Simulation summary

SevenNet-0 (machine-learned potential) run on Au₂MnBa (P4/mmm), -1% biaxial strain in the (110) plane finished: strain-induced change in total energy = 0.922 meV per atom, mean in-plane stress (negative in compression) = -0.618 GPa
GLLB-SC run on wurtzite AlN (P63mc), +1.6% biaxial strain in the (10-10) plane finished: calculated smallest direct gap = 6.290 eV; vs experiment: unstrained AlN (hexagonal, P63mc): band gap 6.3 eV
PBE0@PBE run on Hf₂ZrSr₃O₉ (P4/mmm), +3% biaxial strain in the (001) plane, other dimensions held finished: calculated VBM–CBM gap = 5.9 eV
r²SCAN run on SnPdTh (F4̄3m) finished: volume per atom = 26 Å³ per atom
PBEsol run on disilicon dinitride oxide (Cmc2₁) (remark: without LO-TO splitting) finished: maximum zone-center phonon frequency (no LO-TO splitting) = 1059 cm⁻¹
PET-OMAD-S (machine-learned potential) run on Al₅BN₆ (R3), -0.5% biaxial strain in the (0001) plane finished: strain-induced change in total energy = 0.699 meV per atom, mean in-plane stress (negative in compression) = -2.410 GPa
LDA run on Au2Ag3Zn3 (P4mm) finished: enthalpy of formation = -0.1 eV per atom
PBE run on hcp magnesium metal (P6₃/mmc) finished: ρλ figure of merit for c-axis transport = 8.831 10⁻¹⁶ Ω m²
PBEsol run on 2H-Si₀.₅Ge₀.₅ finished: Hill-averaged shear modulus GH = 55.95 GPa, E_VRH = 136.7 GPa, relative energy vs. the Pmma polymorph = 20.80 meV per atom
PBE run on AgCu4As3S4 (Pm) finished: unit-cell parameter a = 5.465 angstrom, unit cell dimension b = 3.875 angstrom, unit-cell parameter c = 11.44 angstrom, D_calc = 4.918 g/cm³, mean NN distance = 2.281 angstrom, conventional-cell β = 94.79 deg
PBE run on rock-salt TiN (Fm-3m) finished: volume per atom = 10 Å³ per atom; vs experiment: volume 9.51 Å³/atom (diffraction)
PBE run on Al7As4Sb3 (R3m), -4.5% biaxial strain in the (0001) plane, other dimensions held finished: mean NN distance = 2.476 angstrom, minimum distance from Al to its nearest neighbors = 2.437 angstrom, longest Al bond length in the first coordination shell = 2.630 angstrom
PBEsol run on PtCo₂Ir (I4̄m2), -0.5% biaxial strain in the (100) plane finished: net magnetization = 0.8 μB per atom
PET-MAD-S 1.6 (machine-learned potential) run on α-LiAlO2 (R-3m), +1% biaxial strain in the (11-20) plane, other dimensions held finished: strain-induced change in total energy = 1.845 meV per atom, mean in-plane stress (negative in compression) = 3.611 GPa
Tersoff (force field) run on ordered Ge₀.₁Si₀.₉ (I4̄m2), -1.6% uniaxial strain along [100] finished: volume per atom = 20 Å³ per atom
PBE+U run on Hg₂EuO₂F₂ (P4/mbm) finished: enthalpy of formation = -2.0 eV per atom